formula, symmetry, functional, volume per atom [Å3/atom], experiment
Tm2O3, C2/m, r2SCAN meta-GGA, 12.9, Tm2O3 (Ia-3): volume = 14.43 Å³/atom (diffraction)
Nb2ScSr3O9, P-3m1, r2SCAN meta-GGA, 13.2, -